DFT results

compound & symmetry & system & experiment & theory & remark & result \\
\hline
CsCl-type RuSi & Pm-3m & uniaxial strain ∥ [001]: -1.5% & - & r²SCAN & doubtful & density of states within about 0.2 eV of the Fermi level 0.115 states/eV per atom \\
monoclinic BaZnOSe & Pm & (001) biaxial strain, ε$_∥$ = +3%, ε$_⊥$ = 0 & - & GGA-PBE & - & theoretical smallest direct gap 1.114 eV \\
NiCl$_2$ & - & freestanding sheet, -1.2% equibiaxial in-plane strain & - & GGA-PBE & - & electron affinity 5.44 eV \\
Ti$_2$AlC MAX phase & P6$_3$/mmc & - & - & r²SCAN & - & energy of formation -0.82 eV/atom \\
Mg2Bi & P6/mmm & - & - & SevenNet-0 (machine-learned potential) & doubtful: it relaxed to a cell whose proportions differ from the given one's by over 8% & elastic constant C11 48.49 GPa; elastic constant C12 45.20 GPa; elastic constant C13 34.74 GPa; elastic constant C33 87.05 GPa; elastic constant C44 -4.68 GPa \\
hexagonal TiSn & P6$_3$/mmc & - & - & rSCAN & doubtful & density of states within about 0.2 eV of the Fermi level 0.813 states/eV per atom \\
InSb & - & - & bulk modulus 47.4 GPa (zincblende) & GGA-PBEsol & - & bulk modulus 43 GPa \\
orthorhombic CsPbI$_2$Br & Pmmm & input space group Pmmm, No. 47 & CsPbI2Br (P21/m): volume 48.16 Å³/atom (295 K, diffraction) & PET-OMAD-S (machine-learned potential) & - & volume 43.7 Å³/atom \\
B3Al2NP4 & Cm & - & - & PET-OMAD-S (machine-learned potential) & - & energy of formation -0.19 eV/atom \\
monoclinic Mg$_3$HgZn$_2$O$_6$ & Cm & - & - & MACE-MPA-0 (machine-learned potential) & - & lowest optical phonon at the zone centre (negative if imaginary) 35.59 cm⁻¹ \\
monoclinic HfTi$_2$IrSi$_4$ & Pm & - & - & r²SCAN & - & lattice constant a 4.986 Å; lattice constant b 3.777 Å; lattice constant c 6.356 Å; density 8.032 g/cm³; mean distance to the nearest neighbour 2.497 Å; β of the conventional cell 91.48 ° \\
K2CaC2O6 & R-3m & +4.5% uniaxial strain along [1-100] & - & GGA-PBEsol & - & static permittivity 8.0 \\
tetragonal TaNb$_2$PO$_{10}$ & P4mm & - & - & GGA-PBE & doubtful: it includes the strain energy of another functional's geometry & energy of formation -2.30 eV/atom \\
monoclinic ordered Hf$_{0.5}$Zr$_{0.5}$O$_2$ & Pc & under an applied pressure of 5 GPa & - & GGA-PBEsol & doubtful & hole mass (harmonic mean over directions) 2.095 m_e \\
NiTa$_2$S$_4$ & - & freestanding sheet, fixed LiTa$_2$S$_4$ cell & - & GGA-PBE & - & density of states within about 0.2 eV of the Fermi level 0.530 states/eV per atom \\
monoclinic Hf$_2$TaNb$_2$C$_5$ & C2/m & - & - & r²SCAN & - & shortest distance from Ta to its first shell of neighbours 2.240 Å; longest distance from Ta to its first shell of neighbours 2.250 Å \\
hexagonal Pt$_6$PbSi$_2$ & P-6 & - & - & GGA-PBE & - & density of states within about 0.2 eV of the Fermi level 0.200 states/eV per atom \\
SrCaSn2O6 & P4/mmm & - & - & SevenNet-0 (machine-learned potential) & - & lowest optical phonon at the zone centre (negative if imaginary) -121.7 cm⁻¹ \\
trigonal ordered InSe$_{0.5}$S$_{0.5}$ & P-3m1 & (0001) in-plane biaxial strain of -4.5% & - & PET-OMAD-S+D3(BJ) (machine-learned potential) & without LO-TO splitting & top optical phonon 322 cm-1 \\
tetragonal Al$_3$As$_2$Sb & I-4m2 & fixed Ga$_3$As$_2$Sb cell & - & PBE0 & - & theoretical band gap 2.47 eV \\
BaCaTi2O6 & P4mm & - & - & GGA-PBE & - & lattice constant a 5.533 Å; lattice constant c 4.269 Å; density 4.691 g/cm³; mean distance to the nearest neighbour 2.022 Å; shortest distance from Ca to its first shell of neighbours 2.382 Å; longest distance from Ca to its first shell of neighbours 2.382 Å \\
rhombohedral Sc$_2$O$_3$ & R3m & uniaxial strain ∥ [11-20]: +2.4% & - & rigid-ion Morse (force field) & - & energy relative to the unstrained cell 2.269 meV/atom; uniaxial stress, positive in tension 2.434 GPa \\
tetragonal YSc$_2$InN$_4$ & I-4m2 & - & - & GGA-PBEsol & - & lowest optical phonon at the zone centre (negative if imaginary) 138.0 cm⁻¹ \\
rhombohedral Sn$_5$Ge$_6$Si$_3$ & R3m & - & - & GFN1-xTB (tight binding) & - & shear modulus (Hill average) 18.73 GPa; Young's modulus (Hill average) 51.11 GPa; elastic constant C11 83.53 GPa; elastic constant C12 46.81 GPa; elastic constant C13 51.99 GPa; elastic constant C33 101.7 GPa \\